Computed values

Pb2AlNbO6 in Fm-3m, on the lattice of Ba2AlNbO6
functional: SOGGA
calculated smallest direct gap: 2.558 eV

Rb₂SnCl₆ in P3̄m1
functional: r2SCAN-L
volume: 28.2 Å³ per atom
experiment: Rb2SnCl6 (Fm-3m): volume = 28.94 Å³/atom (diffraction)

Al2Nb4MoW5 in Cm
functional: DFT (PBEsol)
density: 12.42 g/cm³
mean distance to the nearest neighbour: 2.724 Å
lattice constant a: 8.790 Å
lattice constant b: 6.584 Å
lattice constant c: 7.017 Å
β of the conventional cell: 108.4 °

Ag₅Zn in Pmmm
functional: MACE-MPA-0 (machine-learned potential)
bulk modulus: 80 GPa

ordered Mg₀.₅Zn₀.₅S₀.₇₅Te₀.₂₅ in Amm2, P = 4 GPa
functional: DFT (PBEsol)
remark: doubtful
static dielectric constant: 8.4

Ca2MgSbAs in Cmc21
functional: PET-OMAD-S (machine-learned potential)
formation energy: -0.98 eV per atom

NiAlGe in P4/nmm
functional: DFT (PBEsol)
volume: 14.2 Å³ per atom

MgZrPdAg in F-43m
functional: HISS+SOC
volume: 18.2 Å³ per atom

AgCuSn₄ in P4/mmm
functional: rMGGAC
calculated band gap: 0.00 eV

FeMn₄ in I4/m
functional: r2SCAN+SOC
density of states within about 0.4 eV of the Fermi level: 0.874 states/eV per atom
largest spin moment on one atom: 2.437 μB
largest orbital moment on one atom, in size: 0.032 μB

alpha-NaFeO2-type SrHfN2 in R-3m, -1% biaxial strain in the (0001) plane
functional: DFT-LDA
energy relative to the unstrained cell: 3.505 meV/atom
mean in-plane stress, positive in tension: -4.141 GPa

SrMgAgSn2 in I-4m2, -3% uniaxial strain along [001]
functional: r2SCAN+D3(BJ)+SOC
volume: 25.7 Å³ per atom

Sr2MnTeO6 in Fm-3m
functional: DFT (PBEsol)
remark: not the ground state
lowest optical phonon at the zone centre (negative if imaginary): -143.9 cm⁻¹

Pb₂HgSeTe₂ in P1
functional: r2SCAN meta-GGA
remark: without LO-TO splitting
highest zone-center phonon frequency: 142 cm⁻¹

NbPd₂Al in P4/mmm
functional: HISS
elastic constant C13: 170.1 GPa
elastic constant C33: 257.4 GPa
elastic constant C44: 115.5 GPa
Poisson's ratio (Hill average): 0.331
longitudinal speed of sound in a polycrystal: 5.623 km/s
transverse speed of sound in a polycrystal: 2.824 km/s

Ti₂Pt in I4/mmm
functional: r2SCAN meta-GGA
resistivity times mean free path, ρλ (in the basal plane): 9.029 10⁻¹⁶ Ω m²
resistivity times mean free path, ρλ (along c): 15.99 10⁻¹⁶ Ω m²

MgZn3Se2Te2 in P3m1
functional: DFT-LDA
formation energy: -0.59 eV per atom

Hf₂GaN in Cm
functional: DFT (PBEsol)
density of states within about 0.4 eV of the Fermi level: 0.336 states/eV per atom

Cs2CaMnBr6 in P-3m1
functional: PET-OMat-S (machine-learned potential)
shear modulus (Hill average): 3.10 GPa
Young's modulus (Hill average): 8.33 GPa
elastic constant C11: 16.69 GPa
elastic constant C12: 5.81 GPa
elastic constant C13: 2.32 GPa
elastic constant C33: 25.47 GPa

Mg₂Sc₆NO in Fm3̄m
functional: HSE06 hybrid DFT
calculated band gap: 0.00 eV

Sr2MnO3 in Immm, -0.5% uniaxial strain along [010]
functional: DFT (PBEsol)
net magnetic moment: 0.53 μB per atom

BaBi₂Al₂O₇ in R32, +1.5% (0001) biaxial strain, out-of-plane dimension fixed
functional: DFT (PBEsol)
lowest optical phonon at the zone centre (negative if imaginary): 22.22 cm⁻¹

YZrSb2 in R-3m
functional: r2SCAN meta-GGA
lowest optical phonon at the zone centre (negative if imaginary): 123.3 cm⁻¹

Ti₅TaAl₂C₄ in P3̄m1
functional: MACE-MPA-0 (machine-learned potential)
elastic constant C44: 98.48 GPa
Poisson's ratio (Hill average): 0.210
longitudinal speed of sound in a polycrystal: 7.235 km/s
transverse speed of sound in a polycrystal: 4.383 km/s
elastic Debye temperature: 616.1 K